Calculated properties

Within PBEsol, Pd$_{2}$TiTe$_{2}$ in P-4m2, #115 is found to have a volume of 22.8 Å³ per atom. Within r²SCAN, of the electrons alone, at long wavelengths, Na$_{2}$BaSnS$_{4}$ in I-42m, #121 is found to have a refractive index of 2.053 and a birefringence of 0.030. LuGaI in P-3m1 was studied in r²SCAN+rVV10, where its magnetic moment equals 0.00 μB per atom. Within r2SCAN, TaNbC$_{2}$ in P6$_{3}$/mmc, #194 is found to have a resistivity at 300 K of a square wire 8 nm wide in r2SCAN of 55.8 μΩ cm. Within PBEsol, Sc$_{2}$Zn$_{3}$Ge in R-3m, #166 is found to have a formation energy of -0.45 eV per atom. Within r2SCAN, ZrSiTe (zirconium silicon telluride) in P4/nmm, #129 is found to have a density of 5.91 g/cm³, an energy above competing phases of -36 meV/atom, a cohesive energy of 5.10 eV/atom and a states at Fermi level of 0.23 per eV per atom. Measurements on ZrSiTe (P4/nmm) find a density of 6.309 g/cm³ (tetragonal, X-ray density from lattice parameters). Sr$_{2}$HgS$_{3}$ in C2/m, #12 was studied in HSE06, where its volume equals 29.8 Å³ per atom. KBiHgSe$_{3}$ in Cmcm, #63 was studied in HSE06, where its calculated least direct gap equals 1.83 eV. Within r²SCAN+rVV10, LaPt in Fm-3m, #225 is found to have an energy above competing phases of 47 meV/atom, a cohesive energy of 6.37 eV/atom and a states at Fermi level of 0.51 per eV per atom. Zr4B2SbTe in P-6m2 was studied in r²SCAN+rVV10, where its density equals 6.89 g/cm³, its energy above competing phases equals 98 meV/atom, its cohesive energy equals 6.07 eV/atom and its states at Fermi level equals 0.44 per eV per atom. Within r²SCAN+D4, WMoTe$_{4}$ in Pmma, #51 is found to have a volume of 25.9 Å³ per atom. MgIn in P4/mmm, #123 was studied in r2SCAN, where its volume equals 22.6 Å³ per atom. Experimentally, it has a volume of 23.03 Å³/atom (diffraction). Within G0W0@r²SCAN (with r²SCAN's spin-orbit coupling added), PbF$_{2}$ (lead(II) fluoride) in P6$_{3}$mc, #186 is found to have a calculated least direct gap by G0W0 with spin-orbit coupling of 6.72 eV and a calculated excess of the least direct gap over the band gap by G0W0 with spin-orbit coupling of 0.41 eV. CaAuBi in F-43m, #216 was studied in r²SCAN, from the Fermi surface, where its mean plasma frequency equals 1.76 eV. Ti3Mo2Ga3H in P63/mcm was studied in r2SCAN, where its formation energy equals -0.41 eV per atom. BaAcTl$_{2}$ in P4/mmm, #123 was studied in r2SCAN, where its density equals 8.75 g/cm³, its energy above competing phases equals 39 meV/atom, its cohesive energy equals 2.91 eV/atom and its states at Fermi level equals 0.86 per eV per atom. BaCaPt in Pnma, #62 was studied in r2SCAN, where its calculated band gap equals 0.00 eV. CuI (copper iodide) in Cmcm, #63 was studied in r²SCAN+rVV10, where its volume equals 27.3 Å³ per atom. Experiment gives CuI (F-43m) a volume of 29.08 Å³/atom (diffraction). Ca$_{2}$La$_{2}$N$_{3}$ in R-3m, #166 was studied in r2SCAN, where its volume equals 21.3 Å³ per atom. Within PBEsol, TiP (titanium phosphide) in Fm-3m, #225 is found to have a logarithmic mean energy of the phonons that couple of 21.3 meV, a London penetration depth without defects of 44 nm, a coherence length without defects of 98 nm, a spread of the superconducting gap over the Fermi surface of 82 %, a product of λ and the phonons' mean square energy of 404 meV² and a thermodynamic critical field at 0 K of 59 mT. Na$_{2}$Nb$_{3}$O$_{6}$ in P-62m, #189 was studied in r2SCAN, where its magnetic moment equals 0.00 μB per atom. KRh$_{6}$Sb$_{4}$ in P-6m2, #187 was studied in r2SCAN, where its magnetic moment equals 0.00 μB per atom. Li3Ni4BeAl6 in R-3m was studied in r2SCAN, where its magnetic moment equals 0.00 μB per atom. KSbP$_{2}$S$_{6}$ in P2$_{1}$, #4 was studied in r2SCAN, where its electronic permittivity by r2SCAN equals 5.79. VO2F in P21 was studied in r²SCAN+rVV10, where its volume equals 12.4 Å³ per atom. MoI2F6 in Cmmm was studied in r2SCAN, where its least plasma energy over polarisations equals 0.12 eV, its share of sunlight that a flat surface absorbs equals 54 %, its plasmonic quality −ε1/ε2 at 633 nm equals 2.00, its reflectance at 633 nm equals 35 % and its contrast of the reflectance between polarisations at 633 nm equals 95 points. Within r²SCAN+rVV10, SrCO$_{3}$ (strontium carbonate) in R3m, #160 is found to have a magnetic moment of 0.00 μB per atom. K$_{3}$Sn$_{2}$GeSb$_{3}$ in P3m1, #156 was studied in r²SCAN+rVV10, where its magnetic moment equals 0.00 μB per atom. Within r2SCAN, CaZnPCl in P6$_{3}$mc, #186 is found to have an electronic permittivity of 5.81. Ag3SCl in R3 was studied in r²SCAN+rVV10, where its calculated Kane energy of the transition across the least direct gap equals 1.23 eV and its calculated height of the onset of absorption above the band gap equals 0.24 eV. Within r2SCAN, LaTc$_{3}$Si$_{2}$ in P6/mmm, #191 is found to have a density of 7.82 g/cm³, a cohesive energy of 5.74 eV/atom and a states at Fermi level of 1.027 per eV per atom. Within DD-r²SCANH with spin-orbit coupling, Ba2InSbO6 in Fm-3m is found to have an excess of the least direct gap over the band gap by DD-r2SCANH of 0.00 eV.